Simulation summary

LiAgTe (Pnma) was studied in DFT (r2SCAN), where its ΔE_f equals -0.6 eV per atom.
tetragonal CsCu2S2 (No. 139) was studied in r²SCAN+rVV10, from the optical spectrum, where its conduction-electron plasma energy equals 2.40 eV.
cubic HfRh2Cd (No. 225) (wavelength: 633, thickness: 10) was studied in DFT-PBEsol, where its colour coordinate b* equals -6, its chroma √(a*² + b*²) equals 7, its planar-surface α_s equals 44 %, its T_vis (daylight, 10 nm thick film) equals 34 %, its bandwidth of hyperbolic dispersion equals 0.00 eV and its reflectance difference between polarizations at 633 nm equals 0 points.
In experiments on BaSi2 (P-3m1), the volume is 25.20 Å³/atom (diffraction). tetragonal BaSi2 (No. 141) was studied in r²SCAN+rVV10, where its cell volume per atom equals 25 Å3/atom.